Formula & Space group & System & measured & Method & Average volume per atom [Å3/atom] \\
\hline
cubic perovskite SrZrO$_3$ & - & - & SrZrO3 (Pnma): volume = 13.79 Å³/atom (diffraction) & SCAN & 14.2 \\
ordered Ge$_{0.5}$Si$_{0.5}$O$_2$ & Cmmm & -3% biaxial strain parallel to (001) & - & PBEsol & 8.3 \\